Ba6RhN (space group C2/m) by r²SCAN+rVV10 (remark: metallic, and in good metals electrons carry most of the heat) -> B/G 1.84, speed of sound (longitudinal) 2.34 km s⁻¹, vt 1.32 km s⁻¹, mean acoustic wave velocity 1.46 km s⁻¹, ΘD 124 K, minimum lattice contribution to the thermal conductivity 0.22 W/(m K)
Ag₂CaO₄ (space group I4₁/a) by r2SCAN -> B/G 2.26, speed of sound (longitudinal) 5.43 km s⁻¹, vt 2.87 km s⁻¹, mean acoustic wave velocity 3.21 km s⁻¹, ΘD 410 K, minimum lattice contribution to the thermal conductivity 1.1 W/(m K)
AlCuSc₄Zn₂ (space group R3̄m) by r2SCAN (remark: metallic, and in good metals electrons carry most of the heat) -> B/G 1.77, speed of sound (longitudinal) 5.72 km s⁻¹, vt 3.25 km s⁻¹, mean acoustic wave velocity 3.61 km s⁻¹, ΘD 408 K, minimum lattice contribution to the thermal conductivity 0.98 W/(m K)
Ba2TaO3N (space group Immm) by r2SCAN -> B/G 1.93, speed of sound (longitudinal) 5.25 km s⁻¹, vt 2.91 km s⁻¹, mean acoustic wave velocity 3.24 km s⁻¹, ΘD 381 K, minimum lattice contribution to the thermal conductivity 0.96 W/(m K)
cubic cadmium selenide (space group F4̄3m) by r²SCAN+rVV10 -> B/G 3.74, speed of sound (longitudinal) 3.62 km s⁻¹, vt 1.61 km s⁻¹, mean acoustic wave velocity 1.81 km s⁻¹, ΘD 177 K, minimum lattice contribution to the thermal conductivity 0.41 W/(m K); vs experimental value: CdSe (P63mc): longitudinal speed of sound = 3.68 km/s (polycrystal, 295 K, ultrasonic pulse-echo), transverse speed of sound = 1.54 km/s (single crystal, 300 K, piezoelectrically active shear mode), mean speed of sound = 1.831 km/s (polycrystal, 295 K, ultrasonic pulse-echo), Debye temperature = 181.7 K (at 0 K)
Co₂HfMn (space group Fm3̄m) by r2SCAN (remark: metallic, and in good metals electrons carry most of the heat) -> B/G 2.03, speed of sound (longitudinal) 5.11 km s⁻¹, vt 2.79 km s⁻¹, mean acoustic wave velocity 3.11 km s⁻¹, ΘD 386 K, minimum lattice contribution to the thermal conductivity 1.0 W/(m K)
CuPt₄Se₈ (space group F4̄3m) by r2SCAN (remark: metallic, and in good metals electrons carry most of the heat) -> B/G 2.33, speed of sound (longitudinal) 3.49 km s⁻¹, vt 1.83 km s⁻¹, mean acoustic wave velocity 2.04 km s⁻¹, ΘD 217 K, minimum lattice contribution to the thermal conductivity 0.51 W/(m K)
As₂GaNi₇ (space group I4/mmm) by r2SCAN (remark: metallic, and in good metals electrons carry most of the heat) -> B/G 2.64, speed of sound (longitudinal) 5.67 km s⁻¹, vt 2.84 km s⁻¹, mean acoustic wave velocity 3.19 km s⁻¹, ΘD 411 K, minimum lattice contribution to the thermal conductivity 1.2 W/(m K)
Al₁₆Fe₇Ti₆ (space group Fm3̄m) by r2SCAN (remark: metallic, and in good metals electrons carry most of the heat) -> B/G 1.45, speed of sound (longitudinal) 7.27 km s⁻¹, vt 4.36 km s⁻¹, mean acoustic wave velocity 4.82 km s⁻¹, ΘD 590 K, minimum lattice contribution to the thermal conductivity 1.5 W/(m K)
GdSn3 (space group Pm-3m) by r2SCAN (remark: metallic, and in good metals electrons carry most of the heat) -> B/G 3.09, speed of sound (longitudinal) 3.30 km s⁻¹, vt 1.57 km s⁻¹, mean acoustic wave velocity 1.76 km s⁻¹, ΘD 177 K, minimum lattice contribution to the thermal conductivity 0.41 W/(m K)
Pr3TaO7 (space group Cmcm) by r2SCAN -> B/G 1.74, speed of sound (longitudinal) 5.74 km s⁻¹, vt 3.28 km s⁻¹, mean acoustic wave velocity 3.64 km s⁻¹, ΘD 443 K, minimum lattice contribution to the thermal conductivity 1.1 W/(m K)
Au₄Pd₄Zr (space group I4/mmm) by r2SCAN (remark: metallic, and in good metals electrons carry most of the heat) -> B/G 3.08, speed of sound (longitudinal) 4.05 km s⁻¹, vt 1.93 km s⁻¹, mean acoustic wave velocity 2.17 km s⁻¹, ΘD 254 K, minimum lattice contribution to the thermal conductivity 0.68 W/(m K)